Simulation summary

r²SCAN gives a Nb substitutional on Sn (Nb_Sn) in rock-salt stannous selenide in Fm-3m (x_Nb = 12.5%) a cell parameter a of 5.953 angstrom, a mean distance between the dopant and its 6 nearest neighbours of 2.836 angstrom and a relative change in mean atomic volume of -3.048 %.
r²SCAN gives an As substitutional on O (As_O) (site 2 of 3) in Y4S3O4 in Amm2 (1 out of 12) a cell parameter a of 8.364 angstrom, a b-axis lattice constant of 3.794 angstrom, a unit-cell parameter c of 12.20 angstrom, a mean distance between the dopant and its 4 nearest neighbours of 2.646 angstrom and a relative change in mean atomic volume of 4.094 %.
r²SCAN predicts that Pb substituting for Ga in Zn3GaO4 in I-42m (1 in 4) has a cell parameter a of 4.643 angstrom, a unit-cell parameter c of 9.266 angstrom, a mean distance between the dopant and its 4 nearest neighbours of 2.360 angstrom and a relative change in mean atomic volume of 2.947 %.
r²SCAN predicts that a Bi substitutional on Te (Bi_Te) in FrKAg2Te2 in P-3m1 (1 out of 8) has a cell parameter a of 4.813 angstrom, a unit-cell parameter c of 10.71 angstrom, a mean distance between the dopant and its 3 nearest neighbours of 2.795 angstrom and a relative change in mean atomic volume of 1.164 %.
r²SCAN gives Ru2IrCuAl4 in P4/mmm a cell parameter a of 4.243 angstrom and a unit-cell parameter c of 5.883 angstrom.
rVV10 gives a vanadium substitutional on Nb (4-fold site) in Nb2W2S5Te3 in Pm (1 out of 4) a cell parameter a of 5.914 angstrom, a b-axis lattice constant of 3.409 angstrom, a unit-cell parameter c of 13.20 angstrom, a mean distance between the dopant and its 4 nearest neighbours of 2.412 angstrom and a relative change in mean atomic volume of -1.005 %.
r²SCAN predicts that a Pb substitutional on Cd (Pb_Cd) in Cu2CdGeTe4 in I-42m (1 out of 5) has a cell parameter a of 6.235 angstrom, a unit-cell parameter c of 11.98 angstrom, a mean distance between the dopant and its 4 nearest neighbours of 3.084 angstrom and a relative change in mean atomic volume of 1.598 %.
r²SCAN predicts that a Ge substitutional on In (Ge_In) in BaCa2Mg2In2 in R-3m (1 out of 8) has a cell parameter a of 5.097 angstrom, a unit-cell parameter c of 30.29 angstrom, a mean distance between the dopant and its 3 nearest neighbours of 2.918 angstrom and a relative change in mean atomic volume of -2.119 %.
GGA-PBEsol gives FeSb2 in Pnnm a cell parameter a of 5.775 angstrom, a b-axis lattice constant of 6.428 angstrom, a unit-cell parameter c of 3.118 angstrom, a mass per unit volume of 8.588 g cm⁻³, a nearest-neighbor distance averaged over all atoms of 2.525 angstrom and a smallest interatomic separation of 2.525 angstrom. Experiment gives it a = 5.833, b = 6.538, c = 3.197 Å (diffraction, on the paper's own axes) and a density of 8.27 g/cm³ (marcasite, from X-ray cell).
r²SCAN gives a Te substitutional on As (Te_As) (site 2 of 3) in ordered In0.6Ga0.4As in C2 (1 out of 15) a cell parameter a of 13.29 angstrom, a b-axis lattice constant of 5.992 angstrom, a unit-cell parameter c of 9.450 angstrom, a mean distance between the dopant and its 4 nearest neighbours of 2.842 angstrom and a relative change in mean atomic volume of 2.811 %.
HSE gives β-lanthanum disulphide a cell parameter a of 8.154 angstrom, a b-axis lattice constant of 16.35 angstrom, a unit-cell parameter c of 4.152 angstrom, a mass per unit volume of 4.873 g cm⁻³, a nearest-neighbor distance averaged over all atoms of 2.631 angstrom and a smallest interatomic separation of 2.087 angstrom. In the lab, LaS2 (Pnma) shows a = 8.131, b = 16.34, c = 4.142 Å (diffraction, on the paper's own axes). In the lab, LaS2 (cubic) shows a density of 4.9 g/cm³ (theoretical density).
r²SCAN gives Au5Ag4Zn4 in P-1 a cell parameter a of 4.157 angstrom, a b-axis lattice constant of 7.452 angstrom and a unit-cell parameter c of 7.452 angstrom.
r²SCAN gives Ag6InSb in I4/mmm a cell parameter a of 5.069 angstrom, a unit-cell parameter c of 12.02 angstrom, a mass per unit volume of 9.503 g cm⁻³, a nearest-neighbor distance averaged over all atoms of 2.883 angstrom and an Ag–neighbour distance averaged over the 10 closest atoms of 2.947 angstrom.
r2SCAN+D3(BJ) predicts that N substituting for O (1-fold site) in BaH5O3Br in P4/nmm (1 in 12) has a cell parameter a of 4.570 angstrom, a unit-cell parameter c of 11.71 angstrom, a mean nearest-neighbor distance d_NN of the dopant site of 1.020 angstrom and a relative change in mean atomic volume of 0.975 %.
r²SCAN gives an In substitutional on Sn (In_Sn) in Sr2ZrSnO6 in P2_1/c (1 out of 4) a cell parameter a of 5.772 angstrom, a b-axis lattice constant of 5.799 angstrom, a unit-cell parameter c of 10.01 angstrom, a mean distance between the dopant and its 6 nearest neighbours of 2.131 angstrom and a relative change in mean atomic volume of 0.836 %.
HSE gives strontium carbonate in Imm2 a cell parameter a of 3.846 angstrom, a b-axis lattice constant of 6.912 angstrom and a unit-cell parameter c of 5.200 angstrom.
r²SCAN gives a Mg substitutional on Ge (Mg_Ge) in Cr3Ge in Pm-3n (1 out of 8) a cell parameter a of 4.557 angstrom, a mean distance between the dopant and its 12 nearest neighbours of 2.579 angstrom and a relative change in mean atomic volume of 0.726 %.
r²SCAN predicts that a Hf substitutional on Nb (Hf_Nb) in niobium gallium carbide MAX phase (1 out of 16) has a cell parameter a of 3.144 angstrom, a unit-cell parameter c of 13.59 angstrom, a mean distance between the dopant and its 3 nearest neighbours of 2.233 angstrom and a relative change in mean atomic volume of 0.601 %.
HSE predicts that Mn substituting for Te (4-fold site) in Ga2Te5 in I4/m (1 in 20) has a cell parameter a of 8.133 angstrom, a unit-cell parameter c of 6.902 angstrom, a mean distance between the dopant and its 4 nearest neighbours of 2.898 angstrom and a relative change in mean atomic volume of -0.016 %.
r²SCAN predicts that Sc6Sb2As3Te in C2/m has a cell parameter a of 17.55 angstrom, a b-axis lattice constant of 3.992 angstrom and a unit-cell parameter c of 8.070 angstrom.
r2SCAN+rVV10 predicts that TiMoSe2Te2 in P3m1 has a cell parameter a of 3.518 angstrom and a unit-cell parameter c of 13.48 angstrom.
GGA-PBEsol gives a Cd substitutional on Cu (Cd_Cu) (site 2 of 2) in Co7Ag5Cu2 in P3m1 (x_Cd = 16.7%) a cell parameter a of 2.645 angstrom, a unit-cell parameter c of 30.29 angstrom, a mean distance between the dopant and its 12 nearest neighbours of 2.694 angstrom and a relative change in mean atomic volume of 1.201 %.
GGA-PBEsol predicts that a Pb substitutional on Al (Pb_Al) (3-fold site) in IrAl3 in P6_3/mmc (x_Pb = 1.85%) has a cell parameter a of 4.295 angstrom, a unit-cell parameter c of 7.728 angstrom, a mean distance between the dopant and its 3 nearest neighbours of 2.775 angstrom and a relative change in mean atomic volume of 1.159 %.
r²SCAN gives Fe2Pt3Ni3 in F222 a cell parameter a of 7.569 angstrom, a b-axis lattice constant of 7.569 angstrom and a unit-cell parameter c of 14.44 angstrom.